Calculated properties

[PET-MAD-S 1.6 (machine-learned potential)] V5In in #65: volume = 15 Å³ per atom
[DFT-PBEsol] Ta4Pd5Pt in Cmmm (remark: without LO-TO splitting): highest zone-center phonon frequency = 208 cm⁻¹
[DFT-PBEsol] RuCu7 in #225: Poisson's ratio (Hill average) = 0.360, longitudinal speed of sound in a polycrystal = 5.196 km/s, transverse speed of sound in a polycrystal = 2.431 km/s, elastic Debye temperature = 359.0 K
[PBEsol+DMFT] V2Mo3 in R-3m: largest lasting moment of a d shell in the paramagnet = 0.077 μB, largest instantaneous moment of a d shell = 1.837 μB, mass enhancement of the quasiparticles = 1.175
[DFT (r2SCAN)] Ag2SnPbBr6 in #8, (001) biaxial strain, ε = -1% (remark: without LO-TO splitting): highest zone-center phonon frequency = 155 cm⁻¹
[GFN1-xTB (tight binding)] Nb6Cr in C2/m, +1% uniaxial strain along [100], other dimensions held: energy relative to the unstrained cell = 1.023 meV/atom, uniaxial stress, positive in tension = 1.609 GPa
[EAM (force field)] Ti3Ta6Mo2W in #71: bulk modulus = 181 GPa
[DFT (LDA)] In3Ga3NPSb4 in #25: density of states within about 0.4 eV of the Fermi level = 0.142 states/eV per atom
[r2SCAN+rVV10] CaMnF6 in #166, cell parameters taken from SrMnF6: net magnetic moment = 0.4 μB per atom
[DFT-PBEsol] Sr3CaSe8 in #3, +1.6% [001] uniaxial strain: lowest optical phonon at the zone centre (negative if imaginary) = 50.39 cm⁻¹
[BEEF-vdW] MgHfRuPt in #216 (remark: without LO-TO splitting): highest zone-center phonon frequency = 292 cm⁻¹
[DFT-PBEsol] In2BiSb in #99: density = 8.189 g/cm³, mean distance to the nearest neighbour = 3.045 Å, mean distance from Bi to its 4 nearest neighbours = 3.087 Å, mean distance from Sb to its 4 nearest neighbours = 3.030 Å
[PBEsol+D3] delafossite copper indium oxide in #166, +1.5% [11-20] uniaxial strain: energy relative to the unstrained cell = 1.313 meV/atom, uniaxial stress, positive in tension = 1.833 GPa
[DFT (r2SCAN)] Cu2CdSiSe2Te2 in #42: density = 5.622 g/cm³, mean distance to the nearest neighbour = 2.455 Å, lattice constant a = 8.386 Å, lattice constant b = 8.458 Å, lattice constant c = 11.34 Å, mean distance from the Cd site to its 4 nearest neighbours = 2.761 Å
[DFT-PBEsol] Ba3HfSn2O9 in #164: static dielectric constant = 24
[DFT (LDA)] TaMoAu2 in #47: density of states within about 0.2 eV of the Fermi level = 0.917 states/eV per atom, mean Fermi velocity = 4.202 10⁵ m/s
[DFT-PBEsol] NiPt3Al8 in #221: bulk modulus = 134 GPa
[SevenNet-l3i5+D3(BJ) (machine-learned potential)] BeZnGe2As4 in #82, -1% [110] uniaxial strain: volume = 21 Å³ per atom
[SevenNet-0 (machine-learned potential)] K2TlCl3 in #71: shear modulus (Hill average) = 6.72 GPa, Young's modulus (Hill average) = 17.70 GPa, Poisson's ratio (Hill average) = 0.316, longitudinal speed of sound in a polycrystal = 2.771 km/s, transverse speed of sound in a polycrystal = 1.436 km/s, elastic Debye temperature = 149.2 K
[r2SCAN+SOC] KAlSeTe in #24, under uniaxial strain of +3.6% in the [010] direction, other dimensions fixed: energy relative to the unstrained cell = 6.787 meV/atom, uniaxial stress, positive in tension = 1.775 GPa
[hybrid DFT (HSE06)] Ca2PtAuP2 in #187, +4.5% biaxial (001) strain at constant perpendicular cell length: density of states within about 0.2 eV of the Fermi level = 0.162 states/eV per atom, energy relative to the unstrained cell = 43.80 meV/atom, mean in-plane stress, positive in tension = 6.902 GPa
[AM05] ScGa2N3 in #44: mean electron effective mass = 0.30 electron masses
[r2SCAN50] SrMgCdH6 in #149 (remark: doubtful: it includes the strain energy of another functional's geometry): energy of mixing from SrMg2H6 and SrCd2H6 in the P-31m structure = 0.202 meV/atom
[hybrid DFT (HSE06)] NbVSe5 in Pnma: density of states within about 0.4 eV of the Fermi level = 0.260 states/eV per atom
[DFT (r2SCAN)] K5CuO4 in #12: mean distance from the K site to its 4 nearest neighbours = 2.655 Å
[DFT (r2SCAN)] YSc6InN8 in #65: mean electron effective mass = 0.31 electron masses
[evGW0@PBEsol] B4 magnesium selenide, (0001) biaxial strain, ε = +1%: theoretical band gap = 4.2 eV [measured: unstrained MgSe (zinc blende, F-43m): band gap = 4.05 eV (300 K)]
[rSCAN] Ti2Ag in #139, under uniaxial strain of +2% in the [100] direction, other dimensions fixed: density of states within about 0.2 eV of the Fermi level = 0.595 states/eV per atom, mean Fermi velocity = 3.666 10⁵ m/s, energy relative to the unstrained cell = 4.022 meV/atom, uniaxial stress, positive in tension = 3.936 GPa
[DFT-PBEsol] Ag2CoAl3 in #123: density of states within about 0.2 eV of the Fermi level = 0.325 states/eV per atom, spin polarisation near the Fermi level = -25.46 %, shear modulus (Hill average) = 52.06 GPa, Young's modulus (Hill average) = 137.7 GPa, elastic constant C11 = 198.3 GPa, elastic constant C12 = 94.45 GPa
[HSE12] GaAl3N4 in #12: theoretical smallest direct gap = 5.356 eV [measured: Al0.75Ga0.25N (alloy, wurtzite, P63mc): band gap = 5.25 eV (film, 300 K, deep-UV photoluminescence)]
[hybrid DFT (HSE06)] Cd5Ag in #187: theoretical band gap = 0.0 eV
[DFT (r2SCAN)] Ba2NF in R-3m: theoretical band gap = 1.2 eV